We ran MACE-MPA-0 (machine-learned potential) on cubic perovskite lead zirconate (initialized in Pm-3m symmetry) and found that its volume is 15 A^3/atom. In experiments on PbZrO3 (Pbam), the volume is 14.27 Å³/atom (100 K, diffraction).

When orthorhombic La<sub>2</sub>MnSbO<sub>7</sub> (Imma) is calculated with PBE+U, the volume is 14 A^3/atom.

We ran DFT (PBEsol) on tetragonal BST50 (BaSrTi<sub>2</sub>O<sub>6</sub>) (P4/mmm) and found that its volume is 12 A^3/atom.

We ran DFT (PBEsol) on orthorhombic Re<sub>3</sub>Co<sub>5</sub> (Pmm2) ((010) in-plane biaxial strain of +2.4%) and found that its volume is 12 A^3/atom.

When MgHg3Zn2O6 (P3m1) is calculated with vdW-DF-cx, the volume is 14 A^3/atom.

We ran SevenNet-0 (machine-learned potential) on tetragonal K<sub>4</sub>NaCl<sub>5</sub> (I4/mmm) (pressurized to 4 GPa) and found that its volume is 26 A^3/atom.

When GeSi2C2 (R3m) (at 1.5 GPa) is calculated with rev-vdW-DF2, the volume is 13 A^3/atom.

We ran PET-OMat-S (machine-learned potential) on orthorhombic MgCdSe<sub>2</sub> (Aem2) and found that its volume is 28 A^3/atom.

When tetragonal Hf<sub>3</sub>TiO<sub>8</sub> (I-42m) is calculated with PET-OMAD-S+D3(BJ) (machine-learned potential), the volume is 11 A^3/atom.

We ran r2SCAN meta-GGA on monoclinic SrVN<sub>2</sub> (P2<sub>1</sub>/c) and found that its volume is 15 A^3/atom.

We ran rVV10 on hexagonal Ge2Sb2Te5 (P-3m1) and found that its volume is 32 A^3/atom.

When tetragonal Re<sub>2</sub>MoO<sub>9</sub> (P4/mmm) ((001) in-plane biaxial strain of +1.2%) is calculated with DFT (PBE), the volume is 14 A^3/atom.